crystal; symmetry; system; functional; remark; result; observed
molysite (ferric chloride); -; +1% strain applied along the [11-20] axis; rVV10; not the ground state; "unit cell dimension a 6.111 Å; c lattice constant 17.18 Å; density 2.889 g/cc; mean nearest-neighbor separation 2.402 Å; shortest Cl nearest-neighbour distance 2.397 Å; longest Cl–X distance (X = first-shell neighbor) 2.434 Å"; "unstrained FeCl3 (R-3): density = 2.898 g/cm³ (298 K); unstrained FeCl3 (molysite, R-3): a = 6.056, c = 17.407 Å"
ordered GaP0.5Sb0.5; No. 160; biaxially strained by -3% in the (0001) plane; r2SCAN meta-GGA; -; "unit cell dimension a 3.974 Å; c lattice constant 20.42 Å; density 5.210 g/cc; mean nearest-neighbor separation 2.410 Å; shortest Ga nearest-neighbour distance 2.347 Å; longest Ga–X distance (X = first-shell neighbor) 2.645 Å"; -
pyroxene NaMnGe2O6; -; -; PBE+U; -; "unit cell dimension a 10.02 Å; unit-cell edge length b 8.857 Å; c lattice constant 5.690 Å; interaxial angle β in the conventional cell 105.2 deg"; a = 9.851, b = 8.758, c = 5.583 Å (295 K, powder X-ray diffraction, on the paper's own axes)
ordered W0.25Mo0.75S2; No. 44; biaxially strained by +2.4% in the (010) plane; PBE+D3(BJ); -; "unit cell dimension a 3.226 Å; unit-cell edge length b 23.97 Å; c lattice constant 5.588 Å; density 5.595 g/cc; mean nearest-neighbor separation 2.417 Å; shortest S nearest-neighbour distance 2.413 Å"; -
In4Ga3P6As; No. 8; -; r2SCAN meta-GGA; -; "unit cell dimension a 17.73 Å; unit-cell edge length b 4.052 Å; c lattice constant 9.945 Å; density 4.662 g/cc; mean nearest-neighbor separation 2.436 Å; interaxial angle β in the conventional cell 112.1 deg"; -
LaFe4Sb12; No. 204; biaxially strained by +1.5% in the (111) plane; DFT (PBEsol); -; "unit cell dimension a 9.117 Å; density 7.996 g/cc; mean nearest-neighbor separation 2.577 Å; shortest Fe nearest-neighbour distance 2.523 Å; longest Fe–X distance (X = first-shell neighbor) 2.540 Å; ε_⊥ (normal to the (111) plane) -1.155 %"; unstrained LaFe4Sb12 (filled skutterudite, Im-3): a = 9.139 Å
Sn2SSe; R-3m; -; DFT (PBEsol); -; "unit cell dimension a 4.136 Å; c lattice constant 20.24 Å; density 5.789 g/cc; mean nearest-neighbor separation 2.904 Å; shortest S nearest-neighbour distance 2.883 Å; longest S–X distance (X = first-shell neighbor) 2.883 Å"; -
CoNiGeSi; No. 6; -; DFT (PBEsol); -; "unit cell dimension a 5.243 Å; unit-cell edge length b 3.208 Å; c lattice constant 5.835 Å; density 7.389 g/cc; mean nearest-neighbor separation 2.282 Å; interaxial angle β in the conventional cell 90.27 deg"; -